- Ti3In2Al intermetallic [P4/mmm, no. 123]: r2SCAN phonon-limited in-plane resistivity ρab at 300 K 16.17 uOhm cm, phonon-limited resistivity along the c axis at 300 K 74.60 uOhm cm, electron-phonon mass enhancement parameter λ 0.281, 300 K electron mean free path 6.279 nm
- FrCsPb2F6 (francium cesium lead fluoride) [Fm-3m, no. 225]: r2SCAN volume 22.7 A^3/atom
- Zr2TiS3H3I3 [Cm, no. 8]: r2SCAN+D3(BJ)-ATM formation enthalpy -1.20 eV per atom
- 33R-SiC, +3% biaxial strain in the (0001) plane: r2SCAN volume 10.9 A^3/atom; vs experiment: unstrained SiC (P3m1): volume = 10.35 Å³/atom (diffraction)
- PbCdSn2Se4 (lead cadmium tin selenide) [P2/m, no. 10], +1.6% biaxial strain in the (001) plane: PBEsol strain energy per atom 2.886 meV atom⁻¹, average in-plane stress (tensile positive) 1.102 GPa
- Te [Fmmm, no. 69]: vdW-DF-cx volume 30.0 A^3/atom; vs experiment: Te (P3221): volume = 33.77 Å³/atom (diffraction)
- I [P2/c, no. 13], +2% biaxial strain in the (001) plane: rVV10 lowest optical-branch frequency at the BZ center (negative for an imaginary mode) 32.39 cm-1
- Mn2B (manganese boride) [I4/mcm, no. 140], at 8 GPa: r2SCAN volume 8.4 A^3/atom; vs experiment: Mn2B (I4/mcm) at ambient pressure: volume = 9.29 Å³/atom (diffraction)
- CaPb3Te2Br4 [Pm, no. 6]: r2SCAN (remark: doubtful: it includes the strain energy of another functional's geometry) mixing enthalpy with respect to R-3m Pb2TeBr2 and R-3m Ca2TeBr2 -1.663 meV atom⁻¹
- SrPbSe2 (strontium lead selenide) [R-3m, no. 166]: PET-OMat-S (machine-learned potential) c44 35.68 GPa, isotropic Poisson ratio (VRH) 0.253, speed of sound (longitudinal, polycrystalline) 3.557 km/s, aggregate shear-wave velocity VS 2.046 km/s, Debye temperature from elastic constants 215.6 K
- Pt4Cu intermetallic [I4/mmm, no. 139]: MACE-MPA-0 (machine-learned potential) (remark: without LO-TO splitting) maximum zone-center phonon frequency (no LO-TO splitting) 204 cm-1
- Sc2ZnSnN4 (scandium zinc tin nitride) [Pm, no. 6]: WC theoretical bandgap 0.79 eV
- YRu2GeSi [I4mm], +3% biaxial strain in the (001) plane: PBEsol theoretical bandgap 0.00 eV
- TaWS3Se [P3m1, no. 156]: r2SCAN+rVV10 density of states within about 0.2 eV of the Fermi energy 0.405 states/eV per atom
- CaAs2S4 [R-3m, no. 166]: RS-DDH theoretical direct band gap 1.566 eV
- Al5N3O3 [Pmm2, no. 25]: r2SCAN+D3(BJ) mean electronic dielectric constant ε∞ 3.356, directionally averaged long-wavelength refractive index 1.832